Computed values

Formula & Space group & System & Theory & Remark & Result & experiment \\
\hline
LaScO$_3$ & R3c & in the unit cell of YScO$_3$ & evGW0@PBEsol & - & calculated minimum direct band gap 7.213 eV & unstrained LaScO3 (Pnma): band gap = 6.0 eV (onset of optical conductivity) \\
NaBaHgSb & F$\bar{4}$3m & - & HSEsol & - & calculated minimum direct band gap 1.292 eV & - \\
C & Fd-3m & +2.4% uniaxial strain along [111], other dimensions held & MS0 & - & calculated minimum direct band gap 6.258 eV & unstrained C (diamond, Fd-3m): smallest direct gap = 7.3 eV (Γ25'v to Γ15c) \\
ordered Al$_{0.75}$In$_{0.25}$P$_{0.25}$As$_{0.25}$Sb$_{0.5}$ & Amm2 & - & HISS & - & calculated minimum direct band gap 1.429 eV; hole effective mass (harmonic mean over directions) 0.229 m₀ & - \\
TiFeCoGa & F$\bar{4}$3m & in the unit cell of TiFeCoAl & DFT-HSE06 & - & calculated minimum direct band gap 1.033 eV; max. atomic spin moment m$_s$ 0.001 μB & - \\
zinc-blende BP & F-43m & +3% shear strain between [110] and [001] & PBEsol+D3(BJ) & - & calculated minimum direct band gap 3.000 eV & BP (F-43m): smallest direct gap = 4.25 eV (film, photo- and electroreflectance) \\
CaMg$_5$Sb$_4$ & P$\bar{3}$m1 & - & DFT (LDA) & - & calculated minimum direct band gap 1.250 eV & - \\
Ca$_2$IrH$_5$ & I4mm & - & DFT-r2SCAN & - & calculated minimum direct band gap 1.015 eV & - \\
Bi$_2$O$_2$Te & I4/mmm & biaxially strained by +1.6% in the (110) plane, cell otherwise fixed & r2SCAN+D4 & doubtful: the gap is so narrow that the bands may be crossed or inverted & calculated minimum direct band gap 1.200 eV & - \\
HOF & P2$_1$2$_1$2$_1$ & external pressure of 4 GPa & DD-RSH-CAM & - & calculated minimum direct band gap 11.50 eV & - \\
Sb$_2$S$_2$Se & R$\bar{3}$m & - & HSE06+D3(BJ) & - & calculated minimum direct band gap 0.691 eV & Sb2S2Se (alloy, Pnma): band gap = 1.42 eV (film, optical transmission) \\
ordered Sc$_{0.4}$In$_{0.2}$Al$_{0.4}$N & R$\bar{3}$m & biaxial ε$_∥$ = -2.4%, (0001) plane & DFT-PBEsol & - & calculated minimum direct band gap 1.421 eV & - \\
NaTaO$_2$ & P6$_3$/mmc & - & DFT (LDA) & - & calculated minimum direct band gap 1.500 eV & - \\
In5AlAs2Sb4 & P3m1 & +2% biaxial strain in the (0001) plane, other dimensions held & B3PW91 & - & calculated minimum direct band gap 0.420 eV & - \\
K3Mg2BiO6 & C2/m & - & DFT-HSE06 & - & calculated minimum direct band gap 3.871 eV & - \\
MgY2O4 & Fd-3m & - & AM05 & - & calculated minimum direct band gap 3.799 eV & - \\